Simulation summary

formula & space group & case & measured & functional & mean atomic volume [Å3/atom] \\
\hline
hexagonal Gd2O3 & P-3m1 & +1.5% biaxial strain in the (10-10) plane & unstrained Gd2O3 (Ia-3): volume 15.70 Å³/atom (diffraction) & PBEsol & 14.1 \\
KAlSe2 & I-42d & at 4 GPa & - & LDA & 23.7 \\
tetragonal Mn2PdTi3 & P4/mmm & - & - & MACE-MPA-0 (machine-learned potential) & 13.9 \\
double perovskite tricalcium tungstate & - & (100)-plane biaxial strain: +0.5% & unstrained Ca3WO6 (P21/c): volume 12.91 Å³/atom (diffraction) & HSE06 & 13.0 \\
rhombohedral AsTeY2 & R-3m & - & - & r2SCAN & 27.0 \\
monoclinic CdCu2GeSe3Te & Cm & - & - & PET-MAD-S 1.6 (machine-learned potential) & 24.5 \\
tetragonal H8Sn & I-4m2 & under 1 GPa & - & LDA & 9.2 \\
triclinic C8H6N2O2Te4 & P-1 & (010)-plane biaxial strain: -1.5% & - & rVV10 & 14.3 \\
orthorhombic BeHg2SSe2 & Imm2 & - & - & HSE06 & 23.6 \\
Au7Ge & Fm-3m & - & - & PBEsol & 17.4 \\
V2WRe2 & R-3m & - & - & PBEsol & 14.1 \\
SnZnSe2 & I-42d & - & - & LDA & 23.6 \\
scheelite lutetium niobate & I4_1/a & - & - & MACE-MPA-0 (machine-learned potential) & 12.2 \\
monoclinic zirconium triselenide & P2_1/m & (001)-plane biaxial strain: +1% & unstrained ZrSe3 (P21/m): volume 23.74 Å³/atom (diffraction) & r2SCAN+D3(BJ) & 24.3 \\
tetragonal Ag4Sc5Si & P4/mmm & - & - & r2SCAN & 19.5 \\
trigonal As2Cu2Th & P-3m1 & - & - & MACE-MPA-0 (machine-learned potential) & 20.1 \\
rhombohedral Fe4GaGe3 & R3 & - & - & PBEsol & 12.3 \\
tetragonal HfNb4Ta3 & P4/mmm & - & - & PBEsol & 17.9 \\
triclinic C2N2Se2Sn & P-1 & - & - & rev-vdW-DF2 & 21.2 \\
monoclinic Co4NiPt3 & Cm & - & - & MACE-MPA-0 (machine-learned potential) & 13.0 \\
4H-gallium(II) selenide & - & uniaxially strained by -1.2% along [1-100] & unstrained GaSe (P63mc): volume 24.41 Å³/atom (diffraction) & rev-vdW-DF2 & 24.8 \\
rhombohedral Ga7NP6 & R3m & - & - & MACE-MPA-0 (machine-learned potential) & 19.6 \\
orthorhombic AuMo4 & Fmmm & - & - & PBEsol & 15.6 \\
Hf2NbSb & Ama2 & - & - & PET-OMAD-S (machine-learned potential) & 19.8 \\